Calculated properties

cubic GeTe (Fm-3m)
functional: r²SCAN+rVV10
volume: 26.3 Å^3/atom
lab value: volume = 26.81 Å³/atom (diffraction)

GaCo4Fe (C2/m, monoclinic), neutral Co vacancy (V_Co)
functional: r2SCAN
change in total supercell magnetisation on introducing a vacancy: -1.78 μB

W15IrC16 (Fmm2), compare: mixture
functional: LDA against the same mixture relaxed again
formation energy with respect to competing phases (LDA): 61 meV atom⁻¹

IrZr2 (I4/mcm, tetragonal)
functional: r2SCAN
spin polarization P of the electric current (P < 0 for minority spin): 0.00 %
lowest plasma frequency ωp along any direction: 3.25 eV
ħω_p (largest principal component): 3.45 eV
ρλ product: 15.0 10⁻¹⁶ Ω m²
resistivity–mean free path product along the most favorable axis: 13.6 10⁻¹⁶ Ω m²
resistivity times electron mean free path along the axis where the product is largest: 15.8 10⁻¹⁶ Ω m²

NiGeSb (Pbca), (001) surface
functional: r2SCAN
r2SCAN molecular adsorption energy of H2O: -0.28 eV

Ni2SbSe2 (P6_3/mmc, hexagonal)
functional: r²SCAN+rVV10
bulk modulus K: 64 GPa

ordered ZnSe0.2S0.8 (R3m, rhombohedral)
functional: r²SCAN+rVV10
density ρ: 4.45 g/cm^3
energy above the convex hull of competing phases: 8 meV atom⁻¹
crystal binding energy relative to isolated atoms: 3.28 eV atom⁻¹

Ga2Te5(101) slab (I4/m, tetragonal)
functional: r²SCAN+rVV10
surface energy: 0.42 J m-2

InGd3 (Pm-3m, cubic)
functional: r2SCAN
shear modulus of elasticity: 32 GPa
Young's modulus E: 79 GPa

nordenskiöldine (CaSnB2O6)
functional: r²SCAN, averaged at 300 K, over all directions
direction-averaged hole mass: 3.27 m0

Al2Ge2O7 (P2_1/c, monoclinic)
functional: r²SCAN+rVV10
density ρ: 4.17 g/cm^3
energy above the convex hull of competing phases: 101 meV atom⁻¹
crystal binding energy relative to isolated atoms: 5.68 eV atom⁻¹

CoUGe(101) slab (Pnma, orthorhombic)
functional: r2SCAN
surface energy: 1.29 J m-2

HfLiON (P4/mmm, tetragonal)
functional: r²SCAN+rVV10
volume: 10.2 Å^3/atom

ScNi2In (Fm-3m), (331) surface, no spin
functional: r2SCAN
surface energy: 1.60 J m-2

Zr6O(121) slab (P222_1, orthorhombic)
functional: r2SCAN
surface energy: 1.91 J m-2

HgPt5P (P4/mmm, tetragonal)
functional: r2SCAN
bulk modulus K: 218 GPa

Bi2Sn3Te6 (R-3m), (0001) surface
functional: the study of adsorption in HSE06 (starting from r²SCAN's structures)
oxygen adsorption energy calculated with the HSE06 hybrid functional: 2.21 eV
sulfur adsorption energy calculated with the HSE06 hybrid functional: 1.03 eV
oxygen adsorption energy minus sulfur adsorption energy with the HSE06 hybrid functional: 1.18 eV

ordered NiGe0.75Si0.25(103) slab (P2_1/m, monoclinic), spin polarisation off
functional: r2SCAN
work function: 4.76 eV

BeCu2SiTe4 (I-42m, tetragonal)
functional: r2SCAN
shear modulus of elasticity: 32 GPa
Young's modulus E: 80 GPa

TlIn11(PF6)12 (P-3m1)
functional: r2SCAN
magnetic moment per atom: 0.00 μ_B/atom

Cu2HgSnSe2S2 (C2), (100) surface
functional: r2SCAN
surface energy: 0.30 J m-2

Ta2N (P-31m)
functional: PBEsol
volume: 13.1 Å^3/atom

In3AgP2Te2 (P-4m2, tetragonal), Cd at an interstitial site (Cd_i)
functional: r²SCAN+rVV10
remark: with one Ag atom pushed out of its site
excess volume of the cell with one added Cd atom over the pristine cell: 29.0 Å³

ZnLa3O(130) slab (Cmcm, orthorhombic)
functional: r²SCAN+rVV10
surface energy: 0.94 J m-2